Task: estimate the r2SCAN+rVV10 result for Pb<sub>3</sub>YBiSe<sub>3</sub> (space group #221).
Answer: average volume per atom 30 A^3/atom

Task: estimate the r2SCAN result for CuSi<sub>2</sub> (space group #12).
Answer: average volume per atom 17 A^3/atom

Q: What does r2SCAN give for ScFe (space group P21/m)?
A: The average volume per atom is 17 A^3/atom.

Q: What does r2SCAN give for Hf<sub>6</sub>Ge (space group #176)?
A: The average volume per atom is 21 A^3/atom.

Task: estimate the PBEsol result for Ni<sub>4</sub>Pd<sub>13</sub>Sn<sub>3</sub> (space group #123).
Answer: average volume per atom 14 A^3/atom

Q: What does r2SCAN give for FePd<sub>2</sub>Be<sub>3</sub> (space group #123)?
A: The average volume per atom is 11 A^3/atom.

Q: What does r2SCAN give for LaAu<sub>3</sub>Zn<sub>5</sub> (space group #62)?
A: The average volume per atom is 18 A^3/atom.

Q: What does r2SCAN give for CrRhSn<sub>2</sub> (space group #38)?
A: The average volume per atom is 20 A^3/atom.

Task: estimate the r2SCAN result for Cr5Ge (space group P-3m1).
Answer: average volume per atom 13 A^3/atom

Task: estimate the r2SCAN result for CoAl2 (space group P-3m1).
Answer: average volume per atom 12 A^3/atom

Task: estimate the r2SCAN+U+rVV10 result for schafarzikite (FeSb<sub>2</sub>O<sub>4</sub>).
Answer: average volume per atom 16 A^3/atom
Experimentally, it has a volume of 15.58 Å³/atom (diffraction).

Q: What does r2SCAN give for FeB<sub>3</sub> (space group #31)?
A: The average volume per atom is 7 A^3/atom.

Task: estimate the r2SCAN result for Au<sub>2</sub>O in the cuprite structure (without spin polarization).
Answer: average volume per atom 18 A^3/atom

Task: estimate the r2SCAN result for NdYSc<sub>2</sub>O<sub>6</sub> (space group #11).
Answer: average volume per atom 13 A^3/atom

Q: What does r2SCAN give for CsPt<sub>2</sub>Al (space group #122)?
A: The average volume per atom is 27 A^3/atom.

Q: What does r2SCAN+rVV10 give for SbSeS (space group #12) (without spin polarization)?
A: The average volume per atom is 25 A^3/atom.